Simulation summary

With r2SCAN+rVV10, we obtain for Cu4Ni [I4/m] a volume per atom of 11.0 Å³/atom.

With SevenNet-0 (machine-learned potential), we obtain for Pt8Sb [I4/mmm] a volume per atom of 16.2 Å³/atom.

With hybrid DFT (HSE06), we obtain for Mg2STe [P3m1] a volume per atom of 27.7 Å³/atom.

Calculations on Y2Ni2Al3Ga [Cm] with r2SCAN+rVV10 yield a volume per atom of 17.4 Å³/atom.

With MACE-MPA-0 (machine-learned potential), we obtain for orthorhombic Cu2GeSe3 a volume per atom of 22.2 Å³/atom. In experiments on Cu2GeSe3 (Cc), the volume is 21.48 Å³/atom (293 K, diffraction).

Calculations on Ba2MgP2 [Cmc2_1] with DFT (PBEsol) yield a volume per atom of 29.4 Å³/atom.

Calculations on RaPtBr5Cl [Cm] with hybrid DFT (HSE06) yield a volume per atom of 33.2 Å³/atom.

With hybrid DFT (HSE06), we obtain for Sr2Zn3O5 [Immm] a volume per atom of 13.0 Å³/atom.

With rev-vdW-DF2, we obtain for GeO [Pca2_1] a volume per atom of 16.4 Å³/atom.

With SevenNet-0 (machine-learned potential), we obtain for MnAg3S4 [I-42m] a volume per atom of 22.3 Å³/atom.

Calculations on V8AlGa3 [Immm] with DFT (r2SCAN) yield a volume per atom of 13.8 Å³/atom.

With PET-MAD-S 1.6+D3(BJ) (machine-learned potential), we obtain for kesterite Cu2ZnSiS4 [I-4] a volume per atom of 17.6 Å³/atom. In the lab, Cu2ZnSiS4 (Pmn21) shows a volume of 18.26 Å³/atom (296 K, diffraction).

With BEEF-vdW, we obtain for V3WIr4 [Imm2] a volume per atom of 14.3 Å³/atom.

Calculations on FeCo6Pd2 [C2/m] with DFT (r2SCAN) yield a volume per atom of 12.0 Å³/atom.

With SOGGA, we obtain for MoW3Sb6 [Cm] a volume per atom of 20.5 Å³/atom.

Calculations on SnO2 [Fd-3m] with DFT (PBEsol) yield a volume per atom of 14.9 Å³/atom. Measurements on SnO2 (P42/mnm) find a volume of 11.92 Å³/atom (diffraction).

Calculations on W2S3Te [Cm] with rVV10 yield a volume per atom of 20.7 Å³/atom.

Calculations on SrPtAl6 [P4/mmm] with DFT (PBEsol) yield a volume per atom of 19.7 Å³/atom.

With PET-OMAD-S (machine-learned potential), we obtain for Ru3Ga2Al [Cmmm] a volume per atom of 13.3 Å³/atom.

With PET-OMAD-S (machine-learned potential), we obtain for AgIn2AsSe2 [I-4m2] a volume per atom of 27.7 Å³/atom.

With DFT (r2SCAN), we obtain for Rb2TeSeS4 [P1] a volume per atom of 31.7 Å³/atom.

Calculations on In2ScAg2Pd [I4/mmm] with DFT (r2SCAN) yield a volume per atom of 19.3 Å³/atom.

With SevenNet-l3i5 (machine-learned potential), we obtain for cubic BaTiO3 [Pm-3m] a volume per atom of 13.1 Å³/atom. In experiments on it, the volume is 13.14 Å³/atom (298 K, diffraction).

Calculations on Y2PdAu3Zn10 [Cm] with DFT (PBEsol) yield a volume per atom of 17.1 Å³/atom.